With r2SCAN+rVV10, we obtain for vacancy-ordered double perovskite Cs2HfBr6 (Fm-3m) a density of 4.92 g/cm³, an energy above competing phases of -103 meV/atom and a cohesive energy of 3.83 eV/atom. Calculations on rhombohedral Ba2SbI (R-3m) with HSE yield a computed band gap of 1.53 eV. As measured, Co2MnSi (Fm-3m) has a Curie-Weiss temperature of 1044 K and a spin stiffness of 466 meV Å² (from 5 to 400 K, from magnetisation by Bloch's law, on a single crystal). Calculations on Heusler Co2MnSi (Fm-3m) (transition: Curie) with r2SCAN linear response yield a mean-field Curie temperature by linear response of 1565 K, a Curie-Weiss temperature by linear response of 1274 K, a magnon bandwidth by linear response of 797 meV and a spin-wave stiffness by linear response of 738 meV Å². Calculations on vacancy-ordered double perovskite SnCs2Cl6 with r2SCAN+rVV10 yield a bulk modulus of 15 GPa. Calculations on vacancy-ordered double perovskite TiRb2Cl6 with HSE yield a computed band gap of 3.46 eV. Calculations on ScInSe2 (R-3m) with DD-r2SCANH with spin-orbit coupling yield a computed band gap of 0.66 eV. With r²SCAN, we obtain for defect stannite Ga2ZnSe4 a formation energy of -0.76 eV per atom. With DD-RSH-CAM with spin-orbit coupling, we obtain for Zn2SnS4 (I-42m) a computed band gap of 3.38 eV. In experiments on AgGaS2 (I-42d), the band gap is 2.7 eV (77 K, photoluminescence excitation). With HSE, we obtain for chalcopyrite AgGaS2 (I-42d) a computed least direct gap of 2.29 eV. With r²SCAN, we obtain for tetragonal Ag2BaGe2 (I4/mmm) a magnetic moment of 0.00 μB per atom. Calculations on K2TiBr6 (Fm-3m) with r2SCAN+rVV10 yield a density of 3.71 g/cm³, an energy above competing phases of 7 meV/atom and a cohesive energy of 3.40 eV/atom. With r²SCAN, we obtain for BeGa2S4 (I-42m) a formation energy of -0.95 eV per atom. When TiRb2Br6 (Fm-3m) is measured, the formation enthalpy is -1517 kJ/mol. Calculations on vacancy-ordered double perovskite TiRb2Br6 with r2SCAN+rVV10 yield a formation energy of -1.71 eV per atom. With r²SCAN, we obtain for SrCu2Ge2 (I4/mmm) a computed band gap of 0.00 eV. As measured, Ca2PI (R-3m) has a volume of 29.75 Å³/atom (diffraction). Calculations on Ca2PI (R-3m) with r2SCAN+rVV10 yield a volume of 29.2 Å³ per atom. Calculations on orthorhombic Ag2SiS3 (Cmc2_1) with r²SCAN yield an electronic permittivity by r2SCAN of 6.09. Calculations on orthorhombic VMg2N3 (Cmc2_1) with DD-r2SCANH yield a computed band gap of 3.45 eV. With r2SCAN+rVV10, we obtain for rhombohedral Ba2PI (R-3m) a magnetic moment of 0.00 μB per atom. Calculations on rhombohedral Sr2PI (R-3m) with r2SCAN+rVV10 yield a formation energy of -1.68 eV per atom.